We ran PBEsol on Si₂CGe in No. 8 (+2.4% isotropic strain within the (010) plane) and found that its DOS near EF (about ±0.4 eV) is 0.233 states/eV per atom. We ran SevenNet-l3i5+D3(BJ) (machine-learned potential) on BiSbTe₂ in No. 156 ((0001) plane strained biaxially by +2.4%, remaining dimensions unchanged) and found that its strain energy is 9.830 meV per atom and its average in-plane stress (tensile positive) is 1.919 GPa. We ran PBEsol on Zn₄ZrSb₂As₂ in No. 123 (+1.5% isotropic strain within the (001) plane) and found that its volume is 22.3 A^3/atom. We ran r²SCAN on HoAgSe₂ in No. 141 and found that its max. atomic spin moment ms is 3.834 μB. When BaSnZr₂O₆ in No. 25 (-3.6% isotropic strain within the (010) plane) is calculated with LDA, the volume is 13.4 A^3/atom. When ordered Sn₀.₅Ge₀.₅C₇ in No. 115 (external pressure of 16 GPa) is calculated with PBE, the unit-cell parameter a is 5.484 Å, the c is 3.883 Å, the crystal density is 5.111 g/cm^3, the avg. NN distance rNN is 1.646 Å, the d_min(Sn–first shell) is 1.922 Å and the longest center-to-vertex distance in the Sn coordination polyhedron is 1.922 Å. We ran r²SCAN on Ta₂CP in No. 194 and found that its volume is 13.5 A^3/atom. When an atomically thin sheet of TaMoO₄ is calculated with LDA+U, the DOS near EF (about ±0.2 eV) is 0.293 states/eV per atom. We ran PBE on LaZnPO in P4/nmm and found that its elastic stiffness c33 is 98.93 GPa, its elastic stiffness c44 is 29.22 GPa, its Poisson's ratio (Voigt–Reuss–Hill average) is 0.269, its longitudinal wave speed cL in a polycrystal is 4.706 km/s, its polycrystalline transverse sound velocity is 2.644 km/s and its elastic-constant Debye temperature TD is 332.3 K. When PtIr3Ge2Si2 in Amm2 is calculated with PBEsol (remark: doubtful: it includes the strain energy of another functional's geometry), the ΔEf is -0.37 eV atom⁻¹. We ran SevenNet-l3i5 (machine-learned potential) on hexagonal-diamond Ge (-0.75% isotropic strain within the (0001) plane) and found that its strain energy is 0.851 meV per atom and its average in-plane stress (tensile positive) is -0.759 GPa. We ran HSE06@PBE on SiO₂ in No. 70 (+1% isotropic strain within the (001) plane) and found that its computed band-gap energy is 7.49 eV. When unstrained SiO2 (P3221) is measured, the optical gap is 9.65 eV (low-loss EELS onset). We ran r²SCAN on LaMn₂Ge₂ in No. 139 (NM calculation) (remark: doubtful: it includes the strain energy of another functional's geometry) and found that its E − EFM (FM-initialized reference) is 855.0 meV per Mn atom. We ran PBE+U on EuSm2Se4 in I-42d and found that its volume is 25.8 A^3/atom. We ran SevenNet-0 (machine-learned potential) on 2H-Au and found that its lowest zone-center optical phonon frequency (negative if imaginary) is 34.69 cm-1. We ran PBEsol on ZrCu₂Ag in No. 225 and found that its computed band-gap energy is 0.00 eV. When ScIrSb in P-62m is calculated with PBEsol, the volume is 18.6 A^3/atom. We ran LDA on ScGe2SbTe5 in P3m1 and found that its computed minimum vertical band gap is 0.474 eV. We ran PBE on Ca₃PbF₈ in No. 65 and found that its volume is 15.0 A^3/atom. When ScYO₃ in No. 161 is calculated with SevenNet-l3i5 (machine-learned potential), the volume is 13.2 A^3/atom. When wurtzite GaAs (-1.5% uniaxial deformation along [112̄0]) is calculated with GFN1-xTB (tight binding) (remark: without LO-TO splitting), the highest-frequency Γ mode without LO–TO splitting is 222 cm-1. In experiments on GaAs (P63mc), the highest zone-centre phonon is 267 cm⁻¹ (nanostructure, Raman scattering at room temperature). When delta′-NbN in P63/mmc (-3% biaxial strain in the (10-10) plane, other dimensions held) is calculated with revPBE, the DOS near EF (about ±0.2 eV) is 0.189 states/eV per atom and the avg. Fermi velocity vF is 5.349 10⁵ m/s. When ordered In₀.₅Ga₀.₅N in No. 115 is calculated with rSCAN, the computed minimum vertical band gap is 0.721 eV. In the lab, In0.5Ga0.5N (alloy, wurtzite, P63mc) shows a band gap of 1.75 eV (film, 295 K, optical absorption). When WMo₃Ir₂Pt₂ in No. 25 (+2.4% uniaxial deformation along [010]) is calculated with PBEsol, the longest center-to-vertex distance in the Mo coordination polyhedron is 2.809 Å and the average Poisson strain is -0.564 %. We ran RPBE on monoclinic BaBiO3 in C2/m (remark: doubtful) and found that its DOS near EF (about ±0.2 eV) is 0.089 states/eV per atom. We ran PBEsol on In₄Ga₃AlN₈ in No. 81 (+3% isotropic strain within the (001) plane) and found that its computed minimum vertical band gap is 0.509 eV. When ilmenite-type CdSnO₃ is calculated with PBE0@PBE, the computed minimum vertical band gap is 3.489 eV. Measurements on it find a band gap of 3.07 eV (ilmenite). We ran r2SCAN+D3(BJ) on rutile TeO₂ and found that its bulk modulus B0 is 166 GPa. Measurements on TeO2 (paratellurite, P41212) find a bulk modulus of 45 GPa (298 K, adiabatic). We ran MACE-MPA-0 (machine-learned potential) on YAlO₃ in No. 140 and found that its volume is 10.3 A^3/atom. In the lab, YAlO3 (P63/mmc) shows a volume of 12.34 Å³/atom (diffraction). When MnFePtPd in P4mm (on the lattice of MnFePtNi) is calculated with PBEsol, the magnetization M is 0.00 Bohr magnetons per atom. We ran LDA on Pb8SnSiGe2 in I4/mmm and found that its lowest zone-center optical phonon frequency (negative if imaginary) is 33.53 cm-1. We ran r²SCAN on AlGa₅N₆ in No. 156 and found that its ΔEf is -0.78 eV atom⁻¹.